r²SCAN+rVV10 run on Ga4O in No. 215, in the Ga4N lattice finished: theoretical band gap = 0.0 eV
LDA run on ordered Sn0.5Si0.5O2 in No. 65 finished: theoretical band gap = 2.1 eV
LDA run on Al2GaB2N5 in No. 160, ordered R3m structure with 12% unlike-atom pairs finished: theoretical band gap = 2.3 eV
HSE06 run on Y2NClI2 in P-4m2, on the lattice of La2NClI2 finished: theoretical band gap = 1.5 eV
PBEsol run on ordered Zr0.25Ti0.75N in No. 166, -1.6% isotropic strain within the (0001) plane finished: theoretical band gap = 0.0 eV
rev-vdW-DF2 run on H2CdO2 in No. 164 finished: theoretical band gap = 1.6 eV [observed: H2CdO2 (P-3m1): band gap 4.45 eV (nanostructure, 40 nm, optical absorption)]
HSE06@PBE run on KBiHf2S6 in P4/mmm finished: theoretical band gap = 0.9 eV
HSE06@PBE run on ZnSnO2 in P21/m finished: theoretical band gap = 1.7 eV
PBE run on ordered HfS1.25Se0.75, atomically thin sheet finished: theoretical band gap = 0.7 eV
PBEsol run on ordered Mg0.25Cd0.75Te in No. 6 finished: theoretical band gap = 1.0 eV
PBE0 run on perovskite CrLuO3, under an applied pressure of 3 GPa (remark: not the ground state) finished: theoretical band gap = 5.0 eV
r²SCAN run on AlBa3As3 in No. 64 finished: theoretical band gap = 0.9 eV